DFT results

compound & space group & system & method & volume [Å³/atom] & measured \\
\hline
silicon(IV) oxide (SiO2) & P6222 & under 6 GPa pressure & GGA-PBEsol & 13.3 & SiO2 (P6222) at ambient pressure: volume = 13.23 Å³/atom (diffraction) \\